[PET-OMat-S (machine-learned potential)] ZrTiSi2 in Pmn21, at 2.5 GPa: volume = 16 Å^3/atom
[DFT-PBEsol] CaCrF4 in I4/mcm, no spin: E − E(FM start) = 3069 meV per Cr atom
[MS2] MgHg2SnO5 in P3m1: computed band gap = 0.0 eV
[rev-vdW-DF2] MgSnO3 in R3m, -2% biaxial strain in the (0001) plane: perpendicular strain ε_⊥ along the (0001) normal = 2.192 %
[DFT-PBE] V2RhPd2Sn in P-3m1: volume = 16 Å^3/atom
[rev-vdW-DF2] Sn2SbVO6 in Amm2 (remark: doubtful): hole eff. mass (directional harmonic avg.) = 1.502 mₑ
[DFT (LDA)] WZ AlAs: C33 = 154.8 GPa, C44 = 33.91 GPa
[DFT-r2SCAN] YSc2GaN4 in R-3m: volume = 12 Å^3/atom
[DFT (LDA)] TiSnS2Se2, sheet: density of states within about 0.2 eV of the Fermi energy = 0.205 states/eV per atom
[DFT-PBEsol] cubic Laves phase ZrV2: volume = 16 Å^3/atom [measured: volume 17.09 Å³/atom (diffraction)]
[HSE06@PBE] PbCd2SeTe2 in Imm2, at 6 GPa: computed band gap = 1.4 eV
[SevenNet-0 (machine-learned potential)] VMo2N3 in P63/mmc: bulk modulus K = 355 GPa
[DFT-PBEsol] delta-AuSn in P63/mmc: volume = 23 Å^3/atom [measured: volume 22.35 Å³/atom (diffraction)]
[DFT-r2SCAN] MgZn in Pmma (remark: without LO-TO splitting): ω_max(Γ) = 285 cm⁻¹
[DFT-PBEsol] Ba3ZrNb2O9 in P-3m1: density of states within about 0.4 eV of the Fermi energy = 0.224 states/eV per atom, Voigt–Reuss–Hill shear modulus = 93.62 GPa, isotropic Young's modulus in the Voigt–Reuss–Hill (VRH) scheme = 239.0 GPa, C11 = 296.9 GPa, C12 = 111.9 GPa, C13 = 125.6 GPa
[r2SCAN+rVV10] Sc2AlGaN4 in P-1, P-1 order with 80% unlike pairs: m_e* = 0.43 mₑ